C12H10Cl2HgN2O4 (space group P-1, triclinic), (001) plane strained biaxially by -4.5%; HSE06+D3; cell parameter a: 3.685 Å; b: 6.080 Å; c lattice constant: 15.24 Å; density: 2.594 g/cm³; mean nearest-neighbour distance: 1.255 Å; shortest Hg–neighbor distance in the first coordination shell: 2.383 Å; vs observed: C12H10Cl2HgN2O4 (P-1): a = 3.83, b = 6.563, c = 14.583 Å (single crystal, 298 K, single-crystal X-ray diffraction, on the paper's own axes)
FeGe2Mn4N2V (space group I422, tetragonal); PBEsol (remark: doubtful); cell parameter a: 5.223 Å; c lattice constant: 7.808 Å; density: 7.794 g/cm³; mean nearest-neighbour distance: 2.010 Å
yttrium molybdenum oxide Y5Mo2O12 (space group C2/m, monoclinic), [100] axis strained uniaxially by +1.5%; r²SCAN; cell parameter a: 12.45 Å; b: 5.697 Å; c lattice constant: 7.491 Å; density: 5.458 g/cm³; mean nearest-neighbour distance: 2.111 Å; shortest Mo–neighbor distance in the first coordination shell: 1.925 Å; vs observed: Y5Mo2O12 (C2/m): a = 12.238, b = 5.718, c = 7.484 Å (single crystal, single-crystal X-ray diffraction, on the paper's own axes)
strontium hafnium oxide SrHfO3 (space group Cmcm, orthorhombic); r²SCAN; cell parameter a: 8.115 Å; b: 8.215 Å; c lattice constant: 8.156 Å; density: 7.674 g/cm³; mean nearest-neighbour distance: 2.180 Å; vs observed: SrHfO3 (perovskite): density 7.74 g/cm³ (from unit-cell volume)
tungsten titanium molybdenum telluride W2TiMoTe8 (space group P3m1, trigonal), [1-100] axis strained uniaxially by +0.8%; r2SCAN+rVV10; cell parameter a: 3.611 Å; c lattice constant: 28.24 Å; density: 8.020 g/cm³; mean nearest-neighbour distance: 2.739 Å; shortest Mo–neighbor distance in the first coordination shell: 2.732 Å; distance from molybdenum to the furthest atom in its first coordination sphere: 2.740 Å
intermetallic BaPd2Ga (space group R-3m, rhombohedral), (0001) plane strained biaxially by -1%; r²SCAN; cell parameter a: 4.377 Å; density: 7.454 g/cm³; mean nearest-neighbour distance: 2.772 Å; distance from barium to the furthest atom in its first coordination sphere: 3.786 Å; lattice strain Δd/d0 of the (0001) planes: 0.842 %
intermetallic Au2InSn (space group R3m, rhombohedral); r²SCAN; cell parameter a: 4.090 Å; c lattice constant: 19.14 Å; density: 11.27 g/cm³; mean nearest-neighbour distance: 2.830 Å
terbium platinum carbide TbPtC2 (space group Amm2, orthorhombic), [100] axis strained uniaxially by -2%; PBEsol; cell parameter a: 3.521 Å; b: 4.711 Å; c lattice constant: 6.433 Å; density: 11.77 g/cm³; mean nearest-neighbour distance: 1.879 Å; shortest C–neighbor distance in the first coordination shell: 1.375 Å